Compound	Symmetry	Theory	Volume [Å³ per atom]	experiment
cobalt aluminum silicide CoAl2Si	#12	r2SCAN meta-GGA	14	-
gallium boride Ga7B3	#204	r2SCAN meta-GGA	15	-
YMn4Fe8	Fmm2	r2SCAN meta-GGA	14	-
MgMn4Ge3	P-31m	r2SCAN meta-GGA	16	-
manganese vanadium sulfide Mn2VS4	#2	HSE06+D3	18	-
calcium nickel molybdenum oxide Ca2NiMoO6	#12	r²SCAN+U	11	-
lanthanum zirconium titanium nitride LaZr2TiN5	#4	r2SCAN meta-GGA	13	-
Lu-Co-Ru compound Lu2Co15Ru2	#166	GGA-PBEsol	12	-
K8MnGa4Al3O16(OH)4	#1	r2SCAN meta-GGA	14	-
hexagonal FeInO3	-	r2SCAN meta-GGA	12	volume = 11.67 Å³/atom (296 K, diffraction)
Hf2PNSe	#166	r²SCAN+rVV10	18	-
SiP2O7	#176	HSE06 hybrid DFT	12	SiP2O7 (P21/c): volume = 10.88 Å³/atom (diffraction)